At the PBEsol level, AuAlS2 in C2/c (remark: doubtful) shows a mean electronic relative permittivity of 9.161 and a long-wavelength refractive index (mean over directions) of 3.027.
At the r2SCAN+SOC level, Na2TiCl6 (sodium hexachlorotitanate) in P-3m1, no. 164 (remark: doubtful) shows a mean electron effective mass of 2.30 electron masses.
According to M05-2X, LaAuSe2 in C2/m, no. 12 (biaxial ε∥ = -1%, (001) plane) has a calculated band gap of 4.3 eV.
According to rev-vdW-DF2, InBNAs in Amm2 has a lowest optical phonon at the zone centre (negative if imaginary) of 120.7 cm⁻¹.
At the HSE12s level, La5Ag in P4/mmm, no. 123 (remark: without LO-TO splitting) shows a highest zone-center phonon frequency of 89 cm⁻¹.
At the vdW-DF3-opt2 level, InAl2NAs2 in P3m1, no. 156 shows a formation energy of -0.4 eV per atom.
At the r2SCAN+rVV10 level, Al2Se3 in Cc (-1% biaxial strain in the (001) plane) shows a volume of 24 Å³ per atom. In the lab, unstrained Al2Se3 (Cc) shows a volume of 24.63 Å³/atom (diffraction).
According to PBEsol, Ba4SrTe5 in R-3m (+2.4% uniaxial strain along [0001]) has a volume of 41 Å³ per atom.
At the PET-MAD-S 1.6 (machine-learned potential) level, ordered Al2As0.5Sb0.5Bi in P2/m, no. 10 (remark: without LO-TO splitting) shows a highest zone-center phonon frequency of 264 cm⁻¹.
According to r2SCAN, ordered SrCaMgAs0.5P1.5 in Cm, no. 8 (sheared by +0.75% between the [001] and [010] axes) (remark: without LO-TO splitting) has a highest zone-center phonon frequency of 344 cm⁻¹.
According to r2SCAN, Al3N2Sb in P3m1, no. 156 has a volume of 16 Å³ per atom.
According to DD-PBE0, Cd2ZnS2Te in I-4m2, no. 119 has a calculated smallest direct gap of 1.561 eV.
According to mBEEF, CdAl4P4Se in R3m, no. 160 has a mean electron effective mass of 0.37 electron masses.
According to SevenNet-0 (machine-learned potential), TiRu3B in Pm-3m, no. 221 has a shear modulus (Hill average) of 75.28 GPa, a Young's modulus (Hill average) of 205.4 GPa, an elastic constant C11 of 442.7 GPa, an elastic constant C12 of 156.3 GPa, an elastic constant C44 of 47.47 GPa and a Poisson's ratio (Hill average) of 0.364.
At the AM05 level, MgSiSb2 in I-42d, no. 122 shows a highest zone-centre vibration of the computed cell of 335.5 cm⁻¹.
At the PBEsol level, B5N2P2As in Imm2, no. 44 shows a volume of 9 Å³ per atom.
At the PBEsol level, KBaSeBr in P4/mmm shows a long-wavelength refractive index (mean over directions) of 2.014 and a birefringence (extraordinary less ordinary index) of -0.167.
At the HSE06 level, Cs2CaTeS in Ima2, no. 46 shows a mean distance from S to its 2 nearest neighbours of 2.708 Å.
At the r2SCAN+rVV10 level, ordered Hg0.2Cd0.8S0.2Se0.8 in R3m, no. 160 shows a formation energy of -0.6 eV per atom.
At the HSE06 level, MgZrN2 in I41/amd, no. 141 shows a calculated smallest direct gap of 1.607 eV.
At the r2SCAN+SOC level, YPt2Li in I4/mmm, no. 139 shows a volume of 17 Å³ per atom.
According to PBEsol, CoNiCuIn in Pmmm, no. 47 has a density of states within about 0.4 eV of the Fermi level of 1.056 states/eV per atom, a spin polarisation near the Fermi level of -52.09 %, a highest zone-centre vibration of the computed cell of 270.0 cm⁻¹ and a largest spin moment on one atom of 0.968 μB.
At the PBEsol+DMFT level, CaMnSn in P4/nmm, no. 129 (constrained to the CaRhSn lattice) shows a calculated band gap of 0.0 eV.
According to HSE06, Cs2AcLaSe2S2 in P2/m has a volume of 36 Å³ per atom.
At the PBEsol level, CuBC4N4 in P-43m (-2.4% biaxial strain in the (111) plane) shows a lowest optical phonon at the zone centre (negative if imaginary) of 74.29 cm⁻¹, a mean electronic relative permittivity of 3.304, a long-wavelength refractive index (mean over directions) of 1.818 and a birefringence (extraordinary less ordinary index) of 0.039.
At the LDA level, ordered SnS0.5Te1.5 in P-3m1, no. 164 (constrained to the Mo2STe3 lattice) shows a density of states within about 0.4 eV of the Fermi level of 0.604 states/eV per atom.
According to LDA, InGaPAs in Pmm2 (-2.4% uniaxial strain along [001]) has a volume of 23 Å³ per atom.
According to HISS+SOC, ordered PbGeS1.5Se0.5 in R-3m, no. 166 has a calculated smallest direct gap of 0.342 eV.
According to mTASK, LiScRhSb in F-43m has a mean electron effective mass of 0.45 electron masses.
According to OFR2, Sn3Ge2Si3 in P3m1 (at 1 GPa) has a calculated band gap of 0.0 eV.
According to r2SCAN, LiBiCl6 in P312, no. 149 has a density of 3.522 g/cm³, a mean distance to the nearest neighbour of 2.525 Å, a lattice constant a of 6.275 Å, a lattice constant c of 5.926 Å and a mean distance from the Cl site to its 2 nearest neighbours of 2.573 Å.
At the r2SCAN level, LaCO in C2/m shows a mean electronic relative permittivity of 4.338 and a long-wavelength refractive index (mean over directions) of 2.083.